lanthanum beryllate (La2Be2O5) (space group C2/c) | DFT-r2SCAN | static dielectric constant 36.8; vs experimental value: static permittivity 25
BaAgTeF (space group P4/nmm) | r2SCAN and r2SCAN+rVV10 | static dielectric constant 12.5
Ba2Ni7F18 (space group P-1) | r2SCAN+U and HSE06 | static dielectric constant 6.9
tapiolite iron(II) tantalate | r2SCAN+U and HSE06 | static dielectric constant 32.2
Zn2PN3 (space group Cmc21) | DFT-r2SCAN | static dielectric constant 10.5
SrVSi2O6 (space group C2/c) | r2SCAN+U and HSE06 | static dielectric constant 9.0
LiNbO3-type zinc metatitanate | DFT-r2SCAN | static dielectric constant 34.0; vs experimental value: ZnTiO3 (ilmenite, R-3): static permittivity 21 (ceramic, microwave, about 10 GHz)
Ba2LaTaO6 (space group C2/m) | DFT-r2SCAN | static dielectric constant 38.5; vs experimental value: Ba(La0.5Ta0.5)O3 (alloy): static permittivity 37 (ceramic, microwave)
AgCoCrF6 (space group P-31c) | r2SCAN+U and HSE06 | static dielectric constant 5.5
Ga3AlN4 (space group P-43m) | DFT-r2SCAN | static dielectric constant 9.4
SrMn(SeO3)2 (space group P21/c) | r2SCAN+U and HSE06 | static dielectric constant 6.9
wurtsalt ZnZrN2 | DFT-r2SCAN | static dielectric constant 36.6
Al2CS (space group P-4m2) | DFT-r2SCAN | static dielectric constant 9.9
spinel zinc thioaluminate | DFT-r2SCAN | static dielectric constant 10.6
Ca2MnCrO6 (space group P-1) | r2SCAN+U and HSE06 | static dielectric constant 46.8
cesium hexafluorohafnate (Cs2HfF6) (space group P-3m1) | DFT-r2SCAN | static dielectric constant 7.3
La2Ni2O5 (space group C2/c) | PBEsol+U | static dielectric constant 21.5
ZrSn2O6 (space group P-31m) | DFT-r2SCAN | static dielectric constant 17.9
Ba2CrS4 (space group Pnma) | r2SCAN+rVV10 and HSE06 | static dielectric constant 15.6
SrZn(AsO4)(OH) (space group P212121) | DFT-r2SCAN | static dielectric constant 9.9
Fe2Ti2O7 (space group C2/m) | r2SCAN+U and HSE06 | static dielectric constant 19.8
Mg3WO6 (space group R-3) | DFT-r2SCAN | static dielectric constant 19.7
CuScTe2 (space group C2/m) | r2SCAN and r2SCAN+rVV10 | static dielectric constant 21.1
NaMnAs (space group P4/nmm) | r2SCAN and HSE06 | static dielectric constant 11.9
Pb2(BO3)Br (space group P321) | DFT-r2SCAN | static dielectric constant 12.1
IO2F (space group P212121) | r2SCAN and r2SCAN+rVV10 | static dielectric constant 11.5
Lu6IrO12 (space group R-3) | r2SCAN and HSE06 | static dielectric constant 19.4
ScGaTe3 (space group Pnma) | r2SCAN and r2SCAN+rVV10 | static dielectric constant 13.5
HZO (HfZrO4) (space group P-1) | DFT-r2SCAN | static dielectric constant 18.8; vs experimental value: Hf0.5Zr0.5O2 (alloy, mixed orthorhombic/tetragonal): static permittivity 36 (298 K, 10 nm ALD film, oxygen-rich (10 s ozone dose), 1 kHz, zero bias, small-signal capacitance)
pyrite iron disulfide | DFT-r2SCAN | static dielectric constant 18.4; vs experimental value: static permittivity 24.11
ZnBeS2 (space group R3m) | DFT-r2SCAN | static dielectric constant 8.0
MnSnO4 (space group Cmmm) | r2SCAN+U and PBEsol+U | static dielectric constant 17.1